Simulation summary

According to DFT (PBEsol), cubic NiAl$_2$ (Fm$\bar{3}$m) has an enthalpy of formation of -0.4 eV per atom.
According to DFT (PBEsol), rhombohedral Cs$_2$BiSbS$_4$ (R3m) ((1,1) superlattice) has an enthalpy of formation of -0.8 eV per atom.
At the HSE06 hybrid DFT level, hexagonal NbMoNi$_6$ (P$\bar{6}$m2) ((1,1) superlattice) (remark: doubtful: it includes the strain energy of another functional's geometry) shows an enthalpy of formation of 0.0 eV per atom.
According to BEEF-vdW, monoclinic TaMoIr$_4$Co$_2$ (Pm) ((1,1) superlattice) (remark: doubtful: it includes the strain energy of another functional's geometry) has an enthalpy of formation of -0.4 eV per atom.
At the AM05 level, trigonal SnPbMg$_2$Se$_2$Te$_2$ (P3m1) ((2,2) superlattice) (remark: doubtful: it includes the strain energy of another functional's geometry) shows an enthalpy of formation of -0.6 eV per atom.
At the MACE-MPA-0+D3(BJ) (machine-learned potential) level, tetragonal Sr$_2$OTe (P4/nmm) shows an enthalpy of formation of -2.4 eV per atom.
According to r2SCAN meta-GGA, hexagonal Rb$_2$Zn$_2$AsP (P$\bar{6}$m2) ((1,1) superlattice) has an enthalpy of formation of -0.6 eV per atom.
At the r2SCAN meta-GGA level, tetragonal Hf$_2$Fe$_2$Ir$_2$AlGa (P$\bar{4}$m2) ((1,1) superlattice) shows an enthalpy of formation of -0.7 eV per atom.
According to LAK, hexagonal ZrPdGa (P6$_3$/mmc) has an enthalpy of formation of -0.7 eV per atom.
At the DFT (PBEsol) level, TiNiGe (Pnma) shows an enthalpy of formation of -0.8 eV per atom.
At the DFT (PBEsol) level, tetragonal Hf$_4$ZnSn (P4/mmm) ((1,1) superlattice) shows an enthalpy of formation of -0.2 eV per atom.
According to WC, MnCo2Ge (Fm-3m) has an enthalpy of formation of -0.3 eV per atom. As measured, MnCo2Ge (Fm-3m) has a formation enthalpy of -126.4 kJ/mol, or -0.3275 eV/atom (powder, 298 K, high-temperature direct synthesis calorimetry).
At the DFT-LDA level, tetragonal ScSF (P4/nmm) (remark: doubtful: it includes the strain energy of another functional's geometry) shows an enthalpy of formation of -3.1 eV per atom.
At the PET-OMat-S (machine-learned potential) level, tetragonal LuScSe$_4$ (P4mm) ((1,1) superlattice) shows an enthalpy of formation of -1.4 eV per atom.
At the rVV10 level, Ni2In-type Zr$_2$Al (remark: doubtful: it includes the strain energy of another functional's geometry) shows an enthalpy of formation of -0.4 eV per atom.
According to DFT (PBEsol), monoclinic Ti$_6$InSn (P2$_1$/m) ((2,2) superlattice) has an enthalpy of formation of -0.3 eV per atom.
According to DFT-LDA, beta-PtAl (remark: doubtful: it includes the strain energy of another functional's geometry) has an enthalpy of formation of -1.0 eV per atom. In the lab, PtAl (P213) shows a formation enthalpy of -47.95 kcal/mol (298 K).
At the WC level, rhombohedral PtCu$_3$ (R$\bar{3}$m) (remark: doubtful: it includes the strain energy of another functional's geometry) shows an enthalpy of formation of 0.0 eV per atom. In the lab, PtCu3 (Pm-3m) shows a formation enthalpy of -43.2 kJ/mol.
According to r2SCAN meta-GGA, tetragonal Sr$_3$Zn (P4/mmm) has an enthalpy of formation of -0.1 eV per atom.
At the RPA@r²SCAN level, cubic SrGeO$_3$ shows an enthalpy of formation of -2.5 eV per atom.
At the DFT (PBEsol) level, monoclinic SrNiCuAu (Pm) ((1,1) superlattice) shows an enthalpy of formation of -0.2 eV per atom.
According to DFT (PBEsol), MnNiN (P2/m) (1 + 1 superlattice) has an enthalpy of formation of -0.2 eV per atom.
According to DFT (PBEsol), monoclinic SrMgO$_4$ (C2) has an enthalpy of formation of -1.8 eV per atom.
At the PET-OMat-S (machine-learned potential) level, TiRhCu4 (F-43m) shows an enthalpy of formation of -0.2 eV per atom.
At the r2SCAN meta-GGA level, an ultrathin sheet of PbSnSe$_2$ (remark: doubtful: it includes the strain energy of another functional's geometry) shows an enthalpy of formation of -0.4 eV per atom.
According to PET-OMat-S (machine-learned potential), tetragonal TaVIr$_2$ (P4/mmm) ((4,4) superlattice) has an enthalpy of formation of -0.5 eV per atom.
According to r2SCAN meta-GGA, orthorhombic FeNiCo$_6$Al$_4$ (Pmmm) ((2,2) superlattice) (remark: doubtful: it includes the strain energy of another functional's geometry) has an enthalpy of formation of -0.4 eV per atom.
At the DFT-LDA level, RuAl2 (Pnma) (remark: doubtful: it includes the strain energy of another functional's geometry) shows an enthalpy of formation of -0.6 eV per atom.
According to HSE06 hybrid DFT, AlSe (Fm-3m) has an enthalpy of formation of -0.5 eV per atom.
At the RPA@r²SCAN level, MoWN4 (P-6m2) (2 + 2 superlattice) shows an enthalpy of formation of -0.2 eV per atom.
At the RPA@r²SCAN level, SrMg2P2 (I4/mmm) shows an enthalpy of formation of -1.0 eV per atom.
According to optB88-vdW, tetragonal PtAuNiGa (P4/mmm) ((2,2) superlattice) (remark: doubtful: it includes the strain energy of another functional's geometry) has an enthalpy of formation of -0.2 eV per atom.